When the (11-20) surface of Ta2MoCrN4 (P-6m2) (7.1 Å film) is calculated with HSE06 hybrid DFT, the computed energy band gap is 0.00 eV.

We ran DFT (PBEsol) on GaInLa$_3$ (Fmmm) and found that its computed energy band gap is 0.00 eV.

When the (100) surface of YMoN3 (Ama2) (7.4 Å film) is calculated with r2SCAN meta-GGA, the computed energy band gap is 2.07 eV.

We ran TASK on orthorhombic AgCNS and found that its computed energy band gap is 3.66 eV. Measurements on AgCNS (C2/c) find a band gap of 3.4 eV (powder, nanostructure, diffuse reflectance).

We ran HSE06 hybrid DFT on the (010) surface of La2Co2Ge2N (C2/m) (3.9 Å film) and found that its computed energy band gap is 0.00 eV.

We ran r2SCAN+rVV10 on an isolated sheet of TlAsS$_2$ (P$\bar{1}$) (2 layers thick) and found that its computed energy band gap is 1.46 eV. Experimentally, bulk TlAsS2 (lorandite, P21/c) has a band gap of 1.8 eV.

We ran B3LYP on HgCu$_2$GeS$_4$ (Fmm2) and found that its computed energy band gap is 1.55 eV. Experimentally, HgCu2GeS4 (high-temperature orthorhombic, Pmn21) has a band gap of 1.6 eV.

We ran HSE06 hybrid DFT on LaCaAsSe (R3m) and found that its computed energy band gap is 1.33 eV.

When a (010) slab of Cu$_2$SiSe$_3$ (Imm2) (film thickness 11.5 Å) is calculated with HSE06 hybrid DFT, the computed energy band gap is 0.67 eV.

We ran rev-vdW-DF2 on Mo$_3$TaSe$_8$ (Pmm2) and found that its computed energy band gap is 0.00 eV.

We ran HSE06 hybrid DFT on a (110) slab of WVGe$_4$ (P4/mmm) (film thickness 9.3 Å) and found that its computed energy band gap is 0.00 eV.

We ran HSE06 hybrid DFT on InLuTeSe (Cm) and found that its computed energy band gap is 1.21 eV.